First-principles data

With PBE, we obtain for Ag₆InSi in P4/mmm (+1.5% equibiaxial strain in (001), other strain components zero) a DOS near E_F (about ±0.2 eV) of 0.309 states/eV per atom, a ΔE vs. the undeformed cell of 4.439 meV per atom and an average in-plane stress (σ_xx + σ_yy)/2 (tensile > 0) of 2.477 GPa. Calculations on CdSnTe₂ in P4mm with rVV10 yield a DOS near E_F (about ±0.2 eV) of 0.392 states/eV per atom and an average Fermi velocity of 4.574 10⁵ m/s. With LDA, we obtain for GaSbP₆ in R3m (+2% equibiaxial strain in (0001)) a DOS near E_F (about ±0.2 eV) of 0.186 states/eV per atom. With PBE, we obtain for L21 Co₂MnGa (under uniaxial strain of +1.5% in the [110] direction, other dimensions fixed) a DOS near E_F (about ±0.2 eV) of 0.610 states/eV per atom, an average Fermi velocity of 1.916 10⁵ m/s, a DOS spin polarization near E_F of 64.49 %, a largest single-site spin moment (m_max) of 2.771 Bohr magnetons, a ΔE vs. the undeformed cell of 2.714 meV per atom and a uniaxial stress (tension positive) of 4.925 GPa. Experiment gives unstrained Co2MnGa (L21, Fm-3m) an ordered moment of 3 μB (for Mn). Calculations on BiPbGeTaO₆ in F4̄3m with PBE (remark: doubtful) yield a DOS near E_F (about ±0.2 eV) of 0.081 states/eV per atom. With PBE, we obtain for Ti3Co3GeSi2 in P-62m (+1.6% biaxial strain in the (0001) plane, other dimensions held) a DOS near E_F (about ±0.2 eV) of 0.833 states/eV per atom, a ΔE vs. the undeformed cell of 7.033 meV per atom and an average in-plane stress (σ_xx + σ_yy)/2 (tensile > 0) of 5.954 GPa. Calculations on FeCoPtNi in Pmmm (+0.75% equibiaxial strain in (001)) with WC yield a DOS near E_F (about ±0.2 eV) of 0.734 states/eV per atom, an average Fermi velocity of 3.386 10⁵ m/s, a DOS spin polarization near E_F of -53.21 % and a largest single-site spin moment (m_max) of 2.941 Bohr magnetons. Calculations on ZrNb₅ in P2/m (+0.75% uniaxial deformation along [010]) with PBE+SOC yield a DOS near E_F (about ±0.2 eV) of 1.509 states/eV per atom. With r2SCAN, we obtain for BaZrTe₆ in Amm2 (+3% equibiaxial strain in (001)) a DOS near E_F (about ±0.2 eV) of 0.456 states/eV per atom. Calculations on CdSiSbCl in P3m1 with r2SCAN+rVV10 yield a DOS near E_F (about ±0.2 eV) of 0.498 states/eV per atom. With PBE, we obtain for RuCo₃Si₄ in R3 (+3% equibiaxial strain in (0001), other strain components zero) a DOS near E_F (about ±0.2 eV) of 0.607 states/eV per atom, a DOS spin polarization near E_F of -57.12 %, a largest single-site spin moment (m_max) of 0.311 Bohr magnetons and an average in-plane stress (σ_xx + σ_yy)/2 (tensile > 0) of 12.11 GPa. With PBEsol, we obtain for Ru₂CuAl in Pmn2₁ (+4.5% equibiaxial strain in (001)) a DOS near E_F (about ±0.2 eV) of 0.946 states/eV per atom, a ΔE vs. the undeformed cell of 54.87 meV per atom and an average in-plane stress (σ_xx + σ_yy)/2 (tensile > 0) of 14.84 GPa. Calculations on NbAl₂ in I4/mmm with PBEsol yield a DOS near E_F (about ±0.2 eV) of 0.737 states/eV per atom and an average Fermi velocity of 4.334 10⁵ m/s. Calculations on Nb₂Cr₂CN in P4mm (-1.5% equibiaxial strain in (001)) with r2SCAN yield a DOS near E_F (about ±0.2 eV) of 0.356 states/eV per atom, a ΔE vs. the undeformed cell of 11.16 meV per atom and an average in-plane stress (σ_xx + σ_yy)/2 (tensile > 0) of -10.97 GPa. With TPSS, we obtain for AuCuSn₂ in P6̄m2 a DOS near E_F (about ±0.2 eV) of 0.358 states/eV per atom. Calculations on MnFe₂Pt in P6̄m2 with WC (remark: doubtful) yield a DOS near E_F (about ±0.2 eV) of 1.139 states/eV per atom, an average Fermi velocity of 2.894 10⁵ m/s, a DOS spin polarization near E_F of -18.68 % and a largest single-site spin moment (m_max) of 1.554 Bohr magnetons. With TPSS, we obtain for NbMoN in P3m1 a DOS near E_F (about ±0.2 eV) of 0.657 states/eV per atom and an average Fermi velocity of 5.429 10⁵ m/s. With PBEsol, we obtain for TiAl₃ in I4/mmm (lattice parameters set to VAl₃ values) a DOS near E_F (about ±0.2 eV) of 0.426 states/eV per atom and an average Fermi velocity of 4.583 10⁵ m/s. With PBE, we obtain for ordered Ni₂Ge₀.₅Si₀.₅ in R3̄m (remark: doubtful: the cell's symmetry or starting geometry may have kept it from a lower structure) a DOS near E_F (about ±0.2 eV) of 0.676 states/eV per atom. Calculations on Zr₂Ti₂CN₃ in R3̄m (-0.75% equibiaxial strain in (0001)) with WC yield a DOS near E_F (about ±0.2 eV) of 0.333 states/eV per atom. With LDA, we obtain for ZrGa₈ in I4/mmm a DOS near E_F (about ±0.2 eV) of 0.573 states/eV per atom. Calculations on Ag₃Al₄ in Amm2 with PBEsol yield a DOS near E_F (about ±0.2 eV) of 0.296 states/eV per atom. Calculations on Sn in Fm3̄m (+1.2% uniaxial deformation along [111]) with PBEsol yield a DOS near E_F (about ±0.2 eV) of 0.531 states/eV per atom and an average Fermi velocity of 15.02 10⁵ m/s. Calculations on Ti₂ZrMoSi₄ in Pm with WC yield a DOS near E_F (about ±0.2 eV) of 0.573 states/eV per atom. With PBEsol, we obtain for MoCd3 in Pm-3m a DOS near E_F (about ±0.2 eV) of 0.567 states/eV per atom, an average Fermi velocity of 2.745 10⁵ m/s, a shear modulus (VRH average) of 52.85 GPa, an E_VRH of 138.9 GPa, a C11 of 165.0 GPa and a C12 of 104.6 GPa. Calculations on Hf3Ti2N5 in R-3m (-1% uniaxial strain along [0001]) with PBEsol yield a DOS near E_F (about ±0.2 eV) of 0.371 states/eV per atom, a ΔE vs. the undeformed cell of 1.240 meV per atom and a uniaxial stress (tension positive) of -3.616 GPa. With WC, we obtain for Li₃In in Fm3̄m a DOS near E_F (about ±0.2 eV) of 0.392 states/eV per atom and an average Fermi velocity of 8.536 10⁵ m/s. Calculations on NbZrSnO6 in P3m1 with MS2 yield a DOS near E_F (about ±0.2 eV) of 0.288 states/eV per atom. Calculations on D022-TiGa3 in I4/mmm with r2SCAN yield a DOS near E_F (about ±0.2 eV) of 0.333 states/eV per atom and an average Fermi velocity of 5.989 10⁵ m/s. With r2SCAN, we obtain for HfTi₂V₂N₅ in R3̄m (-1.6% uniaxial deformation along [0001]) a DOS near E_F (about ±0.2 eV) of 0.488 states/eV per atom, a ΔE vs. the undeformed cell of 2.966 meV per atom and a uniaxial stress (tension positive) of -6.167 GPa. With PBE, we obtain for Ag₃Cu₂NiSn₂ in Pm (+1.5% equibiaxial strain in (001)) a DOS near E_F (about ±0.2 eV) of 0.355 states/eV per atom. Calculations on Heusler MnPd₂Sb with MS2 yield a DOS near E_F (about ±0.2 eV) of 0.369 states/eV per atom, an average Fermi velocity of 6.110 10⁵ m/s, a DOS spin polarization near E_F of -7.96 % and a largest single-site spin moment (m_max) of 4.075 Bohr magnetons. When it is measured, the ordered moment is 4.4 μB (for Mn, magnetic and neutron diffraction study).